First-principles data

Sn$_2$HfO$_4$ in P4$_2$/mbc was studied in r2SCAN, where its a-axis length equals 8.766 Å, its c equals 6.273 Å, its volumetric mass density equals 6.613 g cm⁻³ and its avg. NN distance r$_{NN}$ equals 2.103 Å. Within r2SCAN, Sr$_2$OI$_2$ in Ibam is found to have an a-axis length of 7.549 Å, a b-axis lattice constant of 13.09 Å, a c of 6.510 Å, a volumetric mass density of 4.595 g cm⁻³, an avg. NN distance r$_{NN}$ of 2.793 Å and a minimum first-shell coordination distance d$_{min}$ of O of 2.379 Å. In experiments on it, a = 7.452, b = 12.983, c = 6.492 Å (re-indexing of a published X-ray powder pattern, on the paper's own axes). Within rVV10, Ni$_5$SbTe$_2$ in I4/mmm is found to have an a-axis length of 3.852 Å, a c of 19.20 Å, a volumetric mass density of 7.817 g cm⁻³ and an avg. NN distance r$_{NN}$ of 2.557 Å. Al$_2$AsSb in I$\bar{4}$2d (-1.2% (001) biaxial strain) was studied in r2SCAN, where its a-axis length equals 5.862 Å, its c equals 11.95 Å, its volumetric mass density equals 4.053 g cm⁻³, its avg. NN distance r$_{NN}$ equals 2.513 Å, its minimum first-shell coordination distance d$_{min}$ of Sb equals 2.649 Å and its d$_{max}$ from Sb to its first coordination shell equals 2.649 Å. AgBS$_2$ in C2/c was studied in r2SCAN, where its a-axis length equals 7.570 Å, its b-axis lattice constant equals 9.081 Å, its c equals 5.206 Å, its volumetric mass density equals 3.835 g cm⁻³, its avg. NN distance r$_{NN}$ equals 2.048 Å and its cell angle beta (conventional cell) equals 117.8 °. InSnSb in P3m1 was studied in r2SCAN, where its a-axis length equals 4.337 Å, its c equals 5.441 Å, its volumetric mass density equals 6.657 g cm⁻³, its avg. NN distance r$_{NN}$ equals 3.023 Å, its minimum first-shell coordination distance d$_{min}$ of Sn equals 2.979 Å and its d$_{max}$ from Sn to its first coordination shell equals 3.194 Å. Hf$_2$SnS$_2$Se$_4$ in P3m1 (+2% strain applied along the [11$\bar{2}$0] axis) was studied in r2SCAN+D3(BJ), where its a-axis length equals 3.736 Å, its c equals 18.27 Å, its volumetric mass density equals 6.359 g cm⁻³, its avg. NN distance r$_{NN}$ equals 2.618 Å, its minimum first-shell coordination distance d$_{min}$ of Se equals 2.656 Å and its d$_{max}$ from Se to its first coordination shell equals 2.697 Å. Within r2SCAN, PtSiS in Pca2$_1$ (at 5 GPa) is found to have an a-axis length of 5.743 Å, a b-axis lattice constant of 5.824 Å, a c of 5.691 Å, a volumetric mass density of 8.906 g cm⁻³, an avg. NN distance r$_{NN}$ of 2.253 Å and a minimum first-shell coordination distance d$_{min}$ of S of 2.201 Å. InGa$_4$P$_5$ in R3m (-2% strain applied along the [0001] axis) was studied in r2SCAN, where its a-axis length equals 3.932 Å, its c equals 47.19 Å, its volumetric mass density equals 4.325 g cm⁻³, its avg. NN distance r$_{NN}$ equals 2.352 Å, its minimum first-shell coordination distance d$_{min}$ of Ga equals 2.324 Å and its d$_{max}$ from Ga to its first coordination shell equals 2.384 Å. Within r2SCAN+D3(BJ), 2H-tungsten diselenide (at 3 GPa) is found to have an a-axis length of 3.269 Å, a c of 12.62 Å, a volumetric mass density of 9.715 g cm⁻³, an avg. NN distance r$_{NN}$ of 2.519 Å, a minimum first-shell coordination distance d$_{min}$ of Se of 2.519 Å and a d$_{max}$ from Se to its first coordination shell of 2.519 Å. In the lab, WSe2 (P63/mmc) at ambient pressure shows a = 3.289, c = 12.988 Å and a density of 9.32 g/cm³. Al2In2SnO8 in C2/m was studied in r2SCAN (remark: doubtful: two programs disagree under PBEsol), where its a-axis length equals 12.71 Å. As$_4$S$_3$O in P1 (-1.5% (001) biaxial strain) was studied in r2SCAN+D3(BJ), where its a-axis length equals 5.417 Å, its b-axis lattice constant equals 5.437 Å, its c equals 6.636 Å, its volumetric mass density equals 3.906 g cm⁻³, its avg. NN distance r$_{NN}$ equals 2.100 Å and its minimum first-shell coordination distance d$_{min}$ of S equals 2.239 Å.